DFT results

In experiments on C (P63/mmc), the work function is 4.8 eV (film, 7 layers, Kelvin probe force microscopy in ultra-high vacuum).
Task: estimate the rev-vdW-DF2 result for a sheet of C (space group R-3m) (1 layer) (remark: doubtful).
Answer: work function 4.40 eV

Q: What does LDA give for a neutral Sb vacancy (site 1 of 2) in a sheet of GST-124 (GeSb2Te4) (28-atom supercell) (remark: doubtful)?
A: The work function is 5.23 eV.

Q: What does MS2 give for an isolated sheet of W2Mo2Te3Se5 (remark: doubtful)?
A: The work function is 4.91 eV.

Q: What does GGA-PBEsol give for the (0001) surface of TaGe2 (space group P6222) (9.0 Å film)?
A: The work function is 4.40 eV.

Task: estimate the AM05 result for the (110) surface of TaTiC2 (space group P4/mmm) (4.4 Å film).
Answer: work function 3.44 eV

Q: What does HSE03 give for monoclinic HgSb4(001) (space group P2_1/c, no. 14) (9.5-Å-thick slab)?
A: The work function is 4.65 eV.

Task: estimate the r²SCAN result for tetragonal V5S4(110) (space group I4/m, no. 87) (18.8-Å-thick slab).
Answer: work function 3.55 eV

Task: estimate the rev-vdW-DF2 result for an isolated sheet of rhombohedral NbSTe (space group R3m, no. 160) (layer number N = 1) (remark: doubtful).
Answer: work function 5.08 eV

Task: estimate the LDA result for a (001)-oriented film of VNi2 (with a thickness of about 8 Å).
Answer: work function 5.24 eV

Task: estimate the r²SCAN result for Cl-site S in a sheet of vanadium oxymonochloride (VOCl) (x_S = 25%) (remark: doubtful).
Answer: work function 5.62 eV

As measured, Pd2Si (P-62m) has a work function of 5.1 eV (approximate mid-value of reported values).
Task: estimate the revPBE result for the (10-10) surface of hexagonal dipalladium silicide (Pd2Si) (space group P-62m, no. 189) (16.8-Å-thick slab).
Answer: work function 4.44 eV

Task: estimate the r²SCAN result for trigonal WMo2(10-10) (space group P-3m1, no. 164) (15.4-Å-thick slab).
Answer: work function 4.07 eV

Task: estimate the LDA result for cubic LiMg2Ga(110) (space group Fm-3m, no. 225) (4.6-Å-thick slab).
Answer: work function 3.87 eV

Task: estimate the GGA-PBEsol result for the (100) surface of SrNi2Ge2 (space group I4/mmm) (8.4 Å film).
Answer: work function 3.97 eV

In experiments on FeSi2 (Cmce), the work function is 4.7 eV (film, ultraviolet photoelectron spectroscopy).
Task: estimate the GGA-PBE result for γ-iron disilicide(111) (9.3-Å-thick slab).
Answer: work function 4.85 eV

Task: estimate the revPBE result for orthorhombic HfZrTiN3(010) (space group Imm2, no. 44) (9.0-Å-thick slab).
Answer: work function 2.16 eV